* monoclinic NaSr₂LaSe₄ (sodium strontium lanthanum selenide) (space group P2/m), cell parameters taken from NaSr₂LaS₄: PET-OMAD-S (machine-learned potential) (remark: without LO-TO splitting) highest optical phonon frequency at Γ 202 1/cm
* monoclinic ZrSe₃ (zirconium triselenide) (space group P2₁/m), +1.5% equibiaxial strain in (001): r²SCAN+D3(BJ) (remark: without LO-TO splitting) highest optical phonon frequency at Γ 306 1/cm [lab value: unstrained ZrSe3 (monoclinic quasi-1D ZrSe3, P21/m): highest zone-centre phonon = 302 cm⁻¹ (300 K, Raman scattering)]
* tetragonal TaPO₅ (space group P4/nmm), cell parameters taken from TaSbO₅: r²SCAN+D3(BJ) (remark: without LO-TO splitting) highest optical phonon frequency at Γ 999 1/cm
* GaAl3BAs5 (space group R3m), +1.5% biaxial strain in the (0001) plane, other dimensions held: HSE06 hybrid DFT (remark: without LO-TO splitting) highest optical phonon frequency at Γ 641 1/cm
* orthorhombic Ta₂O₅ (ditantalum pentoxide) (space group Pmmn), pressure: 20 GPa: GGA-PBEsol (remark: without LO-TO splitting) highest optical phonon frequency at Γ 1128 1/cm
* rhombohedral Cs₃NbSeTe₃ (space group R3m): r2SCAN meta-GGA (remark: without LO-TO splitting) highest optical phonon frequency at Γ 318 1/cm
* rhombohedral Cd₃HgS₂Se₂ (space group R3m), +3% (101̄0) biaxial strain, out-of-plane dimension fixed: HSE06 hybrid DFT (remark: without LO-TO splitting) highest optical phonon frequency at Γ 265 1/cm
* monoclinic MgPb₂SnSe₄ (magnesium lead tin selenide) (space group C2/m): r2SCAN meta-GGA (remark: without LO-TO splitting) highest optical phonon frequency at Γ 192 1/cm
* SO2 (space group P212121), +1.5% shear strain between [001] and [010]: PET-MAD-S 1.6+D3(BJ) (machine-learned potential) (remark: without LO-TO splitting) highest optical phonon frequency at Γ 1322 1/cm [lab value: unstrained SO2 (Aea2): highest zone-centre phonon = 1322 cm⁻¹ (infrared absorption)]
* GeSi3 (space group P2/m), -1.5% biaxial strain in the (010) plane, other dimensions held: GFN1-xTB (tight binding) (remark: without LO-TO splitting) highest optical phonon frequency at Γ 468 1/cm [lab value: Si0.75Ge0.25 (diamond-type random alloy, Fd-3m): highest zone-centre phonon = 502 cm⁻¹ (film, 300 K, Raman scattering)]
* cubic Li₂AuBr (lithium gold bromide) (space group Fm3̄m): GGA-PBEsol (remark: without LO-TO splitting) highest optical phonon frequency at Γ 234 1/cm
* monoclinic Be₂CdZnSe₂S₂ (space group C2): GGA-PBEsol (remark: without LO-TO splitting) highest optical phonon frequency at Γ 531 1/cm
* CrB-type niobium monoboride (space group Cmcm), +4.5% shear, axes [001] and [010]: r2SCAN meta-GGA (remark: without LO-TO splitting) highest optical phonon frequency at Γ 643 1/cm
* In4P2AsSb (space group P3m1), -1% biaxial strain in the (0001) plane: GGA-PBEsol (remark: without LO-TO splitting) highest optical phonon frequency at Γ 314 1/cm
* rhombohedral ordered ZnSe₀.₅Te₀.₅ (space group R3m), +3% equibiaxial strain in (0001): GGA-PBEsol (remark: without LO-TO splitting) highest optical phonon frequency at Γ 209 1/cm
* rhombohedral Cd₄Zn₃S₅Te₂ (space group R3m), pressure: 1.5 GPa: r2SCAN meta-GGA (remark: without LO-TO splitting) highest optical phonon frequency at Γ 334 1/cm
* zinc blende ZnSe, +3% strain applied along the [001] axis: r²SCAN+D3(BJ)-ATM (remark: without LO-TO splitting) highest optical phonon frequency at Γ 208 1/cm [lab value: unstrained ZnSe (zinc blende, F-43m): highest zone-centre phonon = 205 cm⁻¹ (powder, 300 K, Raman scattering)]
* cubic intermetallic ZrRh₃ (space group Pm3̄m), cell parameters taken from TiRh₃: HSE06 hybrid DFT (remark: without LO-TO splitting) highest optical phonon frequency at Γ 268 1/cm
* Sc2Ga2AlN5 (space group R3m): r2SCAN meta-GGA (remark: without LO-TO splitting) highest optical phonon frequency at Γ 731 1/cm
* SrNiO3 (space group P63mc): PET-MAD-S 1.6 (machine-learned potential) (remark: without LO-TO splitting) highest optical phonon frequency at Γ 677 1/cm
* rhombohedral VB₂ (vanadium diboride) (space group R3̄m): GGA-PBEsol (remark: without LO-TO splitting) highest optical phonon frequency at Γ 733 1/cm
* ThNI (space group P4/nmm): MACE-MPA-0+D3(BJ) (machine-learned potential) (remark: without LO-TO splitting) highest optical phonon frequency at Γ 510 1/cm
* ScVO4 (space group P2/c): GGA-PBEsol (remark: without LO-TO splitting) highest optical phonon frequency at Γ 846 1/cm [lab value: ScVO4 (I41/a): highest zone-centre phonon = 826.1 cm⁻¹ (powder, Raman)]
* triclinic MgZnSi₂Sb₃P (space group P1), +0.8% strain applied along the [001] axis: HSE06 hybrid DFT (remark: without LO-TO splitting) highest optical phonon frequency at Γ 437 1/cm